formula, space group, system, method, remark, result, experiment
tetragonal NiMn, "P4/mmm, no. 123", -, PBE, -, largest local spin magnetic moment μ_spin 2.659 Bohr magnetons, -
monoclinic iron(III) niobate, "P2/c, no. 13", -, AM05, not the ground state, largest local spin magnetic moment μ_spin 3.961 Bohr magnetons, -
Cd2NiGaO5, Ima2, -, r²SCAN, -, largest local spin magnetic moment μ_spin 1.090 Bohr magnetons, -
orthorhombic CuFeMnO4, "Cmcm, no. 63", -, r²SCAN, -, largest local spin magnetic moment μ_spin 3.900 Bohr magnetons, -
monoclinic InCrBr3, "P21/c, no. 14", "(001) in-plane biaxial strain of -1.5%, no out-of-plane cell relaxation", LDA, -, largest local spin magnetic moment μ_spin 4.050 Bohr magnetons, -
monoclinic Pd2MnNiO4, "C2/m, no. 12", lattice parameters set to Pd2CoNiO4 values, HSE06, -, largest local spin magnetic moment μ_spin 2.753 Bohr magnetons, -
rhombohedral MnZrO3, "R3c, no. 161", biaxially strained by -3% in the (0001) plane, PBE, -, largest local spin magnetic moment μ_spin 4.279 Bohr magnetons; total energy per atom referenced to zero strain 19.80 meV per atom; average in-plane stress (tensile positive) -8.357 GPa, -
orthorhombic Rb3PdCoO4, "Cmcm, no. 63", -, PBE+U, -, largest local spin magnetic moment μ_spin 1.860 Bohr magnetons, -
VSnTe4, P2/m, -, HSEsol, not the ground state, largest local spin magnetic moment μ_spin 1.809 Bohr magnetons, -
Cr2IBr5, -, "freestanding sheet, biaxial strain ε_∥ = -1%", PBE, -, largest local spin magnetic moment μ_spin 2.892 Bohr magnetons, -
triclinic Na2H4NiSe2O10, "P-1, no. 2", biaxially strained by -2% in the (100) plane, r2SCAN0, -, largest local spin magnetic moment μ_spin 1.792 Bohr magnetons, -
tetragonal CsMnAs, "P4/nmm, no. 129", -, PBEsol, -, largest local spin magnetic moment μ_spin 3.274 Bohr magnetons, -
TiNbI8, C2, -, HSE06, -, largest local spin magnetic moment μ_spin 0.794 Bohr magnetons, -
trigonal Hf3VS8, "P-3m1, no. 164", -, LDA, -, largest local spin magnetic moment μ_spin 1.112 Bohr magnetons, -
La2TiCrCo15, R3m, -, PBE, -, largest local spin magnetic moment μ_spin 1.810 Bohr magnetons, -
NaCrSe2, C2/m, -, HSE03, not the ground state, largest local spin magnetic moment μ_spin 3.175 Bohr magnetons, "NaCrSe2 (R-3m): ordered moment = 2.36 μB (for Cr, powder neutron diffraction)"
orthorhombic Eu2YGe3Si2, "Fdd2, no. 43", -, PBE+U, -, largest local spin magnetic moment μ_spin 6.710 Bohr magnetons, -
monoclinic CdCoSe2, "Cm, no. 8", -, PBEsol, -, largest local spin magnetic moment μ_spin 1.858 Bohr magnetons, -
rhombohedral chromium(III) telluride, "R-3, no. 148", "ε_[0001] = +1.2%, uniaxial", LDA, -, largest local spin magnetic moment μ_spin 2.507 Bohr magnetons; total energy per atom referenced to zero strain 0.463 meV per atom; σ_uniaxial (tensile > 0) 0.607 GPa, "Cr2Te3 (P-31c): ordered moment = 2.78 μB (for Cr, the largest of three Cr sites, by neutron scattering, on a single crystal)"
orthorhombic MnB3O6, "Ibam, no. 72", -, PBE+U, -, largest local spin magnetic moment μ_spin 4.530 Bohr magnetons, -
monoclinic Sr4Cr6WO16, "C2, no. 5", -, PBE+U, -, largest local spin magnetic moment μ_spin 2.880 Bohr magnetons, -
NaFeO2, C2/m, -, r2SCAN+rVV10, doubtful, largest local spin magnetic moment μ_spin 4.068 Bohr magnetons, "NaFeO2 (β, Pna21): ordered moment = 4.2 μB (for Fe, 290 K)"
rhombohedral SbFeO3, "R3c, no. 161", "collinear AFM, moments changing sign from one (0001) plane to the next", LDA, -, largest local spin magnetic moment μ_spin 3.320 Bohr magnetons, -
orthorhombic CoZrH3, "Cmcm, no. 63", moments aligned ferromagnetically, vdW-DF2, doubtful, largest local spin magnetic moment μ_spin 0.844 Bohr magnetons, -